With HISS, we obtain for Mn2AlB2 MAB phase (+1.2% biaxial strain in the (100) plane) (remark: doubtful) an energy difference ΔE with respect to the unstrained lattice of 0.066 meV/atom and an average in-plane stress (tensile positive) of 1.176 GPa.
With r2SCAN+D3(BJ), we obtain for C11H17NO3 [P1] (-0.75% uniaxial strain along [001]) (remark: doubtful) a reciprocal of the direction-averaged inverse hole effective mass of 4.458 m_0.
With r2SCAN+rVV10, we obtain for Cr6InSi [Pm-3] (+2% biaxial strain in the (001) plane, other dimensions held) a calculated band gap E_g of 0.00 eV.
With optPBE-vdW, we obtain for Mg3YTe4 [Cmmm] (+3% biaxial strain in the (001) plane) a calculated band gap E_g of 0.00 eV.
Calculations on Nb2MoReSe8 [P3m1] (-3% biaxial strain in the (0001) plane) with SCAN+rVV10 yield a mean atomic volume of 20.3 Å^3/atom.
With PET-OMat-S (machine-learned potential), we obtain for V4CuTe8 [F-43m] (remark: without LO-TO splitting) a top zone-centre optical mode of 266 cm-1.
Calculations on Pb2TiO4 [I4/mmm] with LDA (VWN) yield a calculated band gap E_g of 1.34 eV.
Calculations on Hf2S [P63/mmc] (+0.75% shear strain between [0001] and [11-20]) with PET-OMat-S (machine-learned potential) yield an energy difference ΔE with respect to the unstrained lattice of 0.358 meV/atom and a shear stress τ of 0.726 GPa.
Calculations on Nb2O5 [Pmma] with PET-OMat-S (machine-learned potential) yield a mean atomic volume of 13.1 Å^3/atom. Measurements on Nb2O5 (C2/c) find a volume of 11.91 Å³/atom (diffraction).
With Stillinger-Weber (force field), we obtain for Cd5ZnSe5Te [P3] a Hill shear modulus of 29.21 GPa, an E_VRH of 74.33 GPa, a C11 of 95.02 GPa, a C12 of 36.18 GPa, a C13 of 31.83 GPa and a C33 of 99.41 GPa.
With HSE, we obtain for NdRu2AsP [I4mm] (on the lattice of LaRu2AsP) a calculated band gap E_g of 0.00 eV.
With GGA-PBEsol, we obtain for Pt4NiCu5 [P4/mmm] a mean atomic volume of 12.8 Å^3/atom.
With HSE, we obtain for Zn6S3Se2Te [R3m] a calculated band gap E_g of 1.26 eV.
Calculations on C3H9ClSi [P21/m] (+5.4% shear strain between [001] and [010]) with rVV10 yield a calculated smallest valence-to-conduction band gap at the same k-point of 5.608 eV.
Calculations on α-Zn3P2 (+1.2% uniaxial strain along [001]) with mBJ yield a calculated smallest valence-to-conduction band gap at the same k-point of 1.353 eV. Experimentally, unstrained Zn3P2 (P42/nmc) has a band gap of 1.5 eV (300 K, direct).
Calculations on Ti3AuIn2 [P4/mmm] with r²SCAN yield a mean atomic volume of 18.2 Å^3/atom.